monoclinic KEuGeS$_4$ in No. 4
functional: PBE0
formation energy: -1.21 eV atom⁻¹

vacancy-ordered double perovskite Cs$_2$TeI$_6$
functional: r2SCAN+rVV10
formation energy: -0.95 eV atom⁻¹

monoclinic Li$_3$NiCoMnO$_6$ in No. 5
functional: BLYP
formation energy: -1.72 eV atom⁻¹

orthorhombic RbPSe$_6$ in No. 29
functional: AM05
formation energy: -0.35 eV atom⁻¹

orthorhombic CsSc(SeO$_3$)$_2$ in No. 62
functional: MS2
formation energy: -1.83 eV atom⁻¹

cubic GdN in No. 225
functional: r2SCAN+D3
formation energy: -1.86 eV atom⁻¹
lab value: formation enthalpy = -331 kJ/mol (rock salt)

antifluorite Be$_2$C
functional: r2SCAN+D3
formation energy: -0.30 eV atom⁻¹
lab value: formation enthalpy = -117.2 kJ/mol (298 K)

honeycomb Na$_2$IrO$_3$
functional: vdW-DF-cx
formation energy: -1.27 eV atom⁻¹

spinel CdSc$_2$S$_4$
functional: r2SCAN
formation energy: -1.83 eV atom⁻¹

Ba3P3O10Cl in Pca21
functional: SCAN
formation energy: -2.98 eV atom⁻¹

CsCl-type CsAu in No. 221
functional: PBEsol
formation energy: -0.18 eV atom⁻¹

C15 ScAl$_2$ in No. 227
functional: optB88-vdW
formation energy: -0.51 eV atom⁻¹
lab value: formation enthalpy = -141.6 kJ/mol (reaction calorimetry)

orthorhombic Rb(H$_2$SeO$_3$)(HSeO$_3$) in No. 19
functional: LDA
formation energy: -1.31 eV atom⁻¹

cubic CaZrO$_3$
functional: PET-OMATPES (a learned potential that was trained on r2SCAN), at its own relaxed structure and not DFT's
formation energy: -3.40 eV atom⁻¹
lab value: CaZrO3 (Pnma): formation enthalpy = -1776 kJ/mol, or -3.682 eV/atom (powder, 298.15 K, hydrofluoric acid solution calorimetry)

B1 MgO
functional: r2SCAN0
formation energy: -3.02 eV atom⁻¹
lab value: formation enthalpy = -601.5 kJ/mol (298.15 K)

monoclinic Li$_2$MoO$_3$(TeO$_3$) in No. 14
functional: PBE0
formation energy: -1.80 eV atom⁻¹

hexagonal Lu$_5$Si$_3$ in No. 193
functional: HSEsol
formation energy: -0.79 eV atom⁻¹

monoclinic RbBiGeS$_4$ in No. 14
functional: optB86b-vdW
formation energy: -0.70 eV atom⁻¹

hexagonal YCo$_3$B$_2$ in No. 191
functional: rev-vdW-DF2
formation energy: -0.53 eV atom⁻¹

monoclinic B$_4$C in No. 8
functional: HSE06
formation energy: -0.12 eV atom⁻¹
lab value: B4C (R-3m): formation enthalpy = -71.13 kJ/mol (298 K)

rock-salt LaSb in No. 225
functional: revPBE
formation energy: -1.28 eV atom⁻¹
lab value: formation enthalpy = -70.8 kcal/mol (NaCl type)

hexagonal Nd$_3$Ni$_{13}$B$_2$ in No. 191
functional: vdW-DF3-opt2
formation energy: -0.40 eV atom⁻¹

tetragonal LaAu$_2$Ge$_2$ in No. 139
functional: BEEF-vdW
formation energy: -0.56 eV atom⁻¹

zircon-type ScPO$_4$ in No. 141
functional: vdW-DF2
formation energy: -3.04 eV atom⁻¹